Q: What does HSE06@PBE give for AgLi3H8N4 (space group #82) (cell parameters taken from NaLi3H8N4)?
A: The calculated band gap is 3.11 eV.

Q: What does HSE06 give for HfSnS3Se (space group #156) (under uniaxial strain of -1.2% in the [1-100] direction)?
A: The calculated band gap is 1.10 eV.

Q: What does LDA give for RuCoAl2 (space group P21) (+3% biaxial strain in the (100) plane, other dimensions held)?
A: The calculated band gap is 0.00 eV.

Q: What does r2SCAN0 give for Tl3VSe4 (space group #217) ((001) in-plane biaxial strain of -4.5%)?
A: The calculated band gap is 2.74 eV.

Task: estimate the r2SCAN+rVV10 result for Cd2SSe (space group #129) (remark: doubtful: the gap is so narrow that the bands may be crossed or inverted).
Answer: calculated band gap 0.14 eV

Q: What does PBEsol give for ZrSiO4 (space group #115)?
A: The calculated band gap is 2.06 eV.
Experimentally, ZrSiO4 (body-centred tetragonal, I41/amd) has a band gap of 6.5 eV (approximate experimental value).

Q: What does GW (G₀W₀@PBE) give for Cd3H4O5 (space group P-3m1)?
A: The calculated band gap is 1.90 eV.

Task: estimate the GW (G₀W₀@PBE) result for wurtzite AlP (space group P63mc).
Answer: calculated band gap 2.80 eV
In the lab, AlP (F-43m) shows a band gap of 2.45 eV (300 K, indirect).

Q: What does RPBE give for Co3ZnSi5 (space group #156) ((0001) in-plane biaxial strain of +3.6%)?
A: The calculated band gap is 0.00 eV.

Q: What does mBJ give for Al2BN3 (space group #156) (external pressure of 2 GPa)?
A: The calculated band gap is 5.59 eV.

Task: estimate the PBE result for GaAlAs2 (space group Cm).
Answer: calculated band gap 0.83 eV

Task: estimate the HSE06@PBE result for InGaSe2 (space group #160).
Answer: calculated band gap 0.95 eV

Q: What does HSE06 give for Sc2GaN3 (space group P-3m1) (on the lattice of Sc2InN3)?
A: The calculated band gap is 1.98 eV.

Q: What does PBEsol0 give for Si3H (space group #164) (+2% equibiaxial strain in (0001), other strain components zero)?
A: The calculated band gap is 2.21 eV.

Task: estimate the PBEsol result for MgCdZnO3 (space group P3m1) (-3% biaxial strain in the (0001) plane).
Answer: calculated band gap 1.04 eV

Task: estimate the MS2 result for W3TeO12 (space group #8) (external pressure of 5 GPa).
Answer: calculated band gap 1.55 eV

Task: estimate the HSE06@PBE result for Hf2SnSiO8 (space group #44).
Answer: calculated band gap 4.37 eV

Task: estimate the PBEsol result for MnPBr (space group #29) (non-spin-polarized).
Answer: calculated band gap 0.00 eV

Task: estimate the HSE06@PBE result for Bi2Te3 (space group #166).
Answer: calculated band gap 0.51 eV
In experiments on it, the band gap is 0.13 eV (trigonal).

Q: What does PBE give for ScHf2Nb (space group #25) ((001) in-plane biaxial strain of -0.75%)?
A: The calculated band gap is 0.00 eV.

Q: What does r2SCAN give for EuBi3 (space group #123) ((001) in-plane biaxial strain of +1.5%)?
A: The calculated band gap is 0.00 eV.

Task: estimate the PBEsol result for TiNbCu4 (space group #38) ((001) in-plane biaxial strain of +1%).
Answer: calculated band gap 0.00 eV

Q: What does PBE0 give for BaPbHfZrO6 (space group Pmmm)?
A: The calculated band gap is 5.37 eV.

Q: What does HSE06@PBE give for CdPbS2 (space group #59)?
A: The calculated band gap is 1.27 eV.

Task: estimate the r2SCAN+rVV10 result for wurtzite MgTe (space group P63mc) (+0.8% biaxial strain in the (11-20) plane).
Answer: calculated band gap 3.05 eV
In the lab, unstrained MgTe (β, wurtzite, P63mc) shows a band gap of 3.49 eV (direct).

Q: What does rev-vdW-DF2 give for BiCrS2Br2 (space group #25) (under uniaxial strain of +2.4% in the [010] direction)?
A: The calculated band gap is 0.00 eV.

Task: estimate the WC result for gamma-TiCu (space group P4/nmm) (-1% biaxial strain in the (100) plane).
Answer: calculated band gap 0.00 eV

Q: What does HSE06 give for Sn2Ge5Si (space group #156)?
A: The calculated band gap is 0.00 eV.

Q: What does PBEsol give for Ti5C2N3 (space group #139) (cell parameters taken from Hf5C2N3)?
A: The calculated band gap is 0.00 eV.

Q: What does PBEsol give for Ta4Ti3C7 (space group #8) ((001) in-plane biaxial strain of -2%)?
A: The calculated band gap is 0.00 eV.

Task: estimate the HSE06@PBE result for 4H-GaSe.
Answer: calculated band gap 1.54 eV
In experiments on GaSe (P63mc), the band gap is 3.5 eV (film, 1 layer, 77 K, scanning tunnelling spectroscopy).

Q: What does r2SCAN give for WS3 (space group #130)?
A: The calculated band gap is 1.04 eV.